{"compound": "Li3CeBi2(10-10) slab", "space_group": "P-3m1, trigonal", "system": "12.1 Å film", "method": "hybrid DFT (HSE06)", "calculated E_gap [eV]": 0.2}
{"compound": "TiVO4(110) slab", "space_group": "C2221, orthorhombic", "system": "4.6 Å film", "method": "r2SCAN+D3(BJ)", "maximum local spin moment [Bohr magnetons]": 0.799}
{"compound": "Fe4Pt2Pd2Ni", "system": "(100) thin film, about 11 Å thick (on the ordered crystal's own axes)", "method": "hybrid DFT (HSE06)", "workfunction [eV]": 4.4}
{"compound": "Au2Ag", "space_group": "I41/amd, tetragonal", "system": "point defect v_{Au}^{0} (next to 6 Ag and 6 Au), 24-atom cell, Ag-rich", "method": "SOGGA", "remark": "doubtful: it includes the strain energy of another functional's geometry", "energy of formation [eV]": 1.3}
{"compound": "ordered InGaS1.5Se1.5", "space_group": "C2, monoclinic", "method": "DFT (r2SCAN)", "remark": "doubtful: it includes the strain energy of another functional's geometry", "enthalpy of formation [eV atom⁻¹]": -0.6}
{"compound": "Co3PtNi2(11-20) slab", "space_group": "P3m1, trigonal", "system": "3.8 Å film", "method": "PET-OMat-S (machine-learned potential)", "E_surf [J m⁻²]": 2.2}
{"compound": "RuIrCu2Al8", "space_group": "C222, orthorhombic", "system": "point defect v_{Cu}^{0} (next to 8 Al and 2 Ru), 36-atom cell", "method": "DFT (r2SCAN)", "average DOS within approximately ±0.4 eV of the Fermi level [states/eV per atom]": 0.357}
{"compound": "caesium peroxide", "space_group": "Cmce, orthorhombic", "method": "DD-RSH-CAM", "calculated max. energy gap near E_F [eV]": 5.073, "calculated HOMO-LUMO gap [eV]": 5.073}
{"compound": "Zr5NbB4C", "space_group": "C2/m, monoclinic", "method": "DFT-PBEsol", "volume [Å^3/atom]": 15}
{"compound": "gadolinium tritelluride", "system": "point defect Se_{Te} (6-fold site) in a sheet, 1 in 24", "method": "HISS", "remark": "doubtful", "near-E_F spin polarization [%]": 2.64}
{"compound": "barium aluminum sulfide", "space_group": "P4/nbm, tetragonal", "method": "AM05", "enthalpy of formation [eV atom⁻¹]": -1.5}
{"compound": "ZrPd5As", "space_group": "P4/mmm, tetragonal", "method": "optB88-vdW", "average DOS within approximately ±0.4 eV of the Fermi level [states/eV per atom]": 0.376}
{"compound": "MgYAu2", "space_group": "P63/mmc, hexagonal", "system": "point defect Mn_{Mg}, 1 in 8", "method": "HSEsol", "average DOS within approximately ±0.4 eV of the Fermi level [states/eV per atom]": 0.446, "near-E_F spin polarization [%]": 0.20, "net magnetic moment of the simulation cell (spin only) [Bohr magnetons]": 4.219, "maximum local spin moment [Bohr magnetons]": 4.543}
{"compound": "YMn4Al8", "space_group": "I4/mmm, tetragonal", "method": "LAK", "average DOS within approximately ±0.4 eV of the Fermi level [states/eV per atom]": 0.550}
{"compound": "Ba2LaNbO6", "space_group": "C2/m, monoclinic", "system": "point defect Sn_{Nb}, 25% Sn", "method": "DFT (r2SCAN)", "a-axis lattice constant [Å]": 10.56, "b [Å]": 6.100, "cell length c [Å]": 6.176, "average distance from the dopant site to its 6 nearest neighbors [Å]": 2.071, "relative change in volume per atom [%]": 0.530}
{"compound": "Mg2Sc2Ag3", "space_group": "R-3m, rhombohedral", "system": "point defect W_{Sc}, 1 in 8", "method": "hybrid DFT (HSE06)", "average DOS within approximately ±0.4 eV of the Fermi level [states/eV per atom]": 0.483}
{"compound": "Si4CGe3", "space_group": "P-4m2, tetragonal", "system": "point defect As_{Ge} (site 1 of 2), 1 in 12", "method": "AM05", "average DOS within approximately ±0.4 eV of the Fermi level [states/eV per atom]": 0.146}
{"compound": "YAuSi", "space_group": "P63mc, hexagonal", "system": "point defect La_{Y}, 1 in 8", "method": "DFT (r2SCAN)", "energy of substitution [eV]": 0.1}
{"compound": "Ba3Sr2Ca(100) slab", "space_group": "Cmmm, orthorhombic", "system": "16.6 Å film", "method": "optB88-vdW", "remark": "doubtful: it includes the strain energy of another functional's geometry", "E_surf [J m⁻²]": 0.4}
{"compound": "Na3CuHg2Ge2S8", "space_group": "C2, monoclinic", "method": "TASK", "conduction-band effective mass [m_e]": 0.28}
{"compound": "ordered Rb0.5K0.5C", "space_group": "Pnma, orthorhombic", "system": "point defect Ba_{Rb}, 1 in 8", "method": "DFT-PBEsol", "net magnetic moment of the simulation cell (spin only) [Bohr magnetons]": 1, "maximum local spin moment [Bohr magnetons]": 0.114}
{"compound": "Ag5Al3", "system": "(100) thin film, about 9 Å thick ({103} on the underlying tetragonal axes), with Cu for the outermost Ag", "method": "hybrid DFT (HSE06)", "average DOS within approximately ±0.2 eV of the Fermi level [states/eV per atom]": 0.293}
{"compound": "HgGa2S2Se2", "space_group": "C2, monoclinic", "system": "point defect As_{Se}, 10% As", "method": "DFT (r2SCAN)", "a-axis lattice constant [Å]": 7.937, "b [Å]": 10.57, "cell length c [Å]": 5.663, "average distance from the dopant site to its 3 nearest neighbors [Å]": 2.468, "relative change in volume per atom [%]": 0.529}
{"compound": "bromargyrite (silver(I) bromide)", "system": "point defect v_{Br}^{0}, 32-atom cell, Br-rich", "method": "DFT (r2SCAN)", "energy of formation [eV]": 2.2}
{"compound": "Mg2V2O7", "space_group": "C2/m", "measured": "Mg2V2O7 (P-1): volume 12.13 Å³/atom (diffraction)", "method": "SevenNet-0 (machine-learned potential)", "volume [Å^3/atom]": 13}
{"compound": "Zr2Sn", "space_group": "P63/mmc, hexagonal", "system": "point defect Mo_{Zr} (11-fold site), 1 in 24", "method": "DFT (r2SCAN)", "energy of substitution [eV]": 1.9}
{"compound": "AgZnGa", "space_group": "P3m1, trigonal", "system": "point defect Ge_{Ga}, 1 in 9", "method": "DFT (r2SCAN)", "remark": "doubtful", "average DOS within approximately ±0.4 eV of the Fermi level [states/eV per atom]": 0.322}
{"compound": "Zr2PdGa(110) slab", "space_group": "P4/mmm, tetragonal", "system": "8.5 Å film", "method": "DFT-PBEsol", "workfunction [eV]": 3.9}
{"compound": "CsBeCl3", "space_group": "C2/m, monoclinic", "method": "hybrid DFT (HSE06)", "calculated max. energy gap near E_F [eV]": 6.997, "calculated HOMO-LUMO gap [eV]": 6.997}
{"compound": "Sc6IrSb2(10-10) slab", "space_group": "P-62m, hexagonal", "system": "19.8 Å film", "method": "r2SCAN+SOC", "average DOS within approximately ±0.2 eV of the Fermi level [states/eV per atom]": 1.047}
{"compound": "ordered Ca2Zn0.75Cd0.25Si", "space_group": "Pm-3m, cubic", "method": "DFT (r2SCAN)", "density [g/cm³]": 3.225, "⟨d_NN⟩ [Å]": 3.125, "a-axis lattice constant [Å]": 7.254, "average distance from Zn to its 8 nearest neighbors [Å]": 3.130, "average distance from Cd to its 8 nearest neighbors [Å]": 3.175}
{"compound": "aluminium niobate(110) slab", "space_group": "C2/c, monoclinic", "system": "8.6 Å film", "method": "HSEsol", "calculated E_gap [eV]": 3.8}